Simulation summary

WC predicts that Fe3Al (Fm-3m, cubic) (+2% (001) biaxial strain, out-of-plane dimension fixed) has a density of states within about 0.2 eV of the Fermi energy of 1.073 states/eV per atom, a ⟨vF⟩ of 2.387 10⁵ m/s, a spin polarisation near the Fermi level of -51.83 % and a maximum spin magnetic moment on a single atom of 2.451 μ_B. When unstrained Fe3Al (Fm-3m) is measured, the ordered moment is 1.46 μB (for Fe, Fe II site, average).

DFT (r2SCAN) predicts that CsCu2BiCl6 (R-3, rhombohedral) (uniaxial ε_[0001] = -3%, ε⊥ = 0) (remark: without LO-TO splitting) has a highest-frequency Γ mode without LO–TO splitting of 276 1/cm.

DFT (LDA) gives BiSb3Se6 (Cm, monoclinic) a cell volume per atom of 27 Å^3/atom.

DFT (LDA) gives ordered Mo0.5W0.5S3 (P4cc, tetragonal) a calculated energy gap of 1.1 eV.

hybrid DFT (HSE06) predicts that AlB2P2As (Imm2) (at 7.5 GPa) has a cell parameter a of 3.350 Å, a cell length b of 3.372 Å, a length of lattice vector c of 14.99 Å, a mass density of 3.636 g cm⁻³, an average nearest-neighbor distance of 2.042 Å and a minimum distance from B to its nearest neighbors of 1.984 Å.

r²SCAN+D4 gives SrGa2S2Se2 (Cccm) a formation energy of -1.3 eV per atom.

hybrid DFT (HSE06) predicts that WNi3Ga2 (P4/mmm) has a cell volume per atom of 12 Å^3/atom.

DFT (r2SCAN) predicts that β-TaNO (P21/c) has a cell parameter a of 4.971 Å, a cell length b of 5.035 Å, a length of lattice vector c of 5.186 Å, a mass density of 10.95 g cm⁻³, an average nearest-neighbor distance of 2.022 Å and a β (conventional cell) of 99.64 deg. Measurements on it find a = 4.967, b = 5.035, c = 5.183 Å (baddeleyite (monoclinic), 300 K, powder XRD, on the paper's own axes).

DFT (PBEsol) predicts that CoPdGe4 (R-3m, rhombohedral) (-3% (0001) biaxial strain, out-of-plane dimension fixed) has a min. optical phonon freq. at Γ (imag. as negative) of 64.52 1/cm.

HSE06+D3(BJ) gives Sc3HF2Br3I3 (Cm) an isotropic shear modulus μ (Hill approximation) of 17.64 GPa, a polycrystalline Young's modulus (Hill) of 45.69 GPa, a maximum zone-centre vibrational frequency of the computational cell of 1029 1/cm, a ScHBrI–ScFBrI mixing energy (R3m endmembers as reference) of -2.191 meV atom⁻¹ and a Poisson's ratio νH in the Hill approximation of 0.295.

DFT (PBEsol) gives K2AgAuTe2 (P-6m2, hexagonal) a density of states within about 0.2 eV of the Fermi energy of 0.029 states/eV per atom, an isotropic shear modulus μ (Hill approximation) of 15.57 GPa, a polycrystalline Young's modulus (Hill) of 39.75 GPa, a second-order elastic constant C11 of 86.02 GPa, a second-order elastic constant C12 of 46.43 GPa and a second-order elastic constant C13 of 10.56 GPa.

DFT (PBEsol) gives Ba2CuO2F (R-3m, rhombohedral) a formation energy of -2.4 eV per atom.

hybrid DFT (HSE06) predicts that ordered Ga0.625In0.375P (P3m1, trigonal) has a calculated energy gap of 1.5 eV.

SevenNet-0 (machine-learned potential) predicts that NbAsP (C2/m) (+2.4% shear strain between [001] and [010]) has an energy relative to the unstrained structure of 1.308 meV atom⁻¹ and a tangential stress of 1.009 GPa.

r²SCAN+rVV10+SOC gives MgPb3S4 (C2/m) a conduction-band effective mass of 0.29 mₑ.

N12 gives LiZnAs (P4/nmm, tetragonal) a cell volume per atom of 17 Å^3/atom.

evGW0@r²SCAN gives GaAlNAs (Cc, monoclinic) (lattice parameters set to GaAlNP values) a calculated energy gap of 2.2 eV.

MACE-MPA-0 (machine-learned potential) predicts that BaSrZn2O2S2 (P3m1, trigonal) has a second-order elastic constant C44 of 27.54 GPa, a Poisson's ratio νH in the Hill approximation of 0.301, a polycrystalline longitudinal elastic wave velocity vl of 4.506 km/s, a transverse wave speed cT in a polycrystalline solid of 2.406 km/s and a θD from the mean sound velocity of 290.5 K.

PET-MAD-S 1.6 (machine-learned potential) gives LiAgAl2Se3Te (P1, triclinic) a cell volume per atom of 25 Å^3/atom.

DFT (r2SCAN) gives BeZnSi2As4 (I-42m, tetragonal) a conduction-band effective mass of 0.17 mₑ.

DFT (r2SCAN) gives Pb2CuO2F2 (I4/mmm) a density of states within about 0.2 eV of the Fermi energy of 0.122 states/eV per atom.

PBEsol+U+D3(BJ) gives Li5CuO4 (C2/m) a calculated energy gap of 0.9 eV.

HISS predicts that Na2BaSrP2 (P-4m2, tetragonal) has a conduction-band effective mass of 0.24 mₑ.

DFT (PBEsol) gives IrPdGeSi (Pmn2_1, orthorhombic) a θD from the mean sound velocity of 372.6 K.

PET-OMat-S+D3(BJ) (machine-learned potential) gives beta-SeO2 (Pmc2_1, orthorhombic) ((001) plane strained biaxially by +1.6%) a cell volume per atom of 15 Å^3/atom. When unstrained SeO2 (P42/mbc) is measured, the volume is 14.65 Å³/atom (173 K, diffraction).

DFT (PBEsol) predicts that AgInSb (P4/nmm, tetragonal) (remark: doubtful) has an in-plane Drude plasma frequency of 7.060 eV and a c-axis Drude plasma frequency of 6.416 eV.

DFT (PBEsol) predicts that NbNi3 (Pm-3m, cubic) has a formation energy of -0.2 eV per atom. Experimentally, NbNi3 (Pmmn) has a formation enthalpy of -130 kJ/mol, or -0.33 eV per atom (give or take 0.049, by calorimetry).

BEEF-vdW gives Sc2ZrGaC (P4/mmm, tetragonal) (lattice parameters set to Sc2TiGaC values) a min. optical phonon freq. at Γ (imag. as negative) of 135.1 1/cm.

DFT (PBEsol) predicts that kesterite Cu2ZnGeSe4 has an isotropic shear modulus μ (Hill approximation) of 29.49 GPa, a polycrystalline Young's modulus (Hill) of 77.54 GPa, a second-order elastic constant C11 of 94.47 GPa, a second-order elastic constant C12 of 57.54 GPa, a second-order elastic constant C13 of 57.56 GPa and a second-order elastic constant C33 of 93.67 GPa.

MACE-MPA-0+D3(BJ) (machine-learned potential) gives Cd2HgZn3Te6 (P3m1) (remark: without LO-TO splitting) a highest-frequency Γ mode without LO–TO splitting of 182 1/cm.

PET-MAD-S 1.6 (machine-learned potential) gives Li2TlI3 (P-4m2) a min. optical phonon freq. at Γ (imag. as negative) of 19.31 1/cm.

GFN1-xTB (tight binding) gives ordered Ge0.25Si0.75 (P-6m2, hexagonal) (-3% (0001) biaxial strain, out-of-plane dimension fixed) an energy relative to the unstrained structure of 27.80 meV atom⁻¹ and a mean in-plane stress σ∥ (positive = tensile) of -7.073 GPa.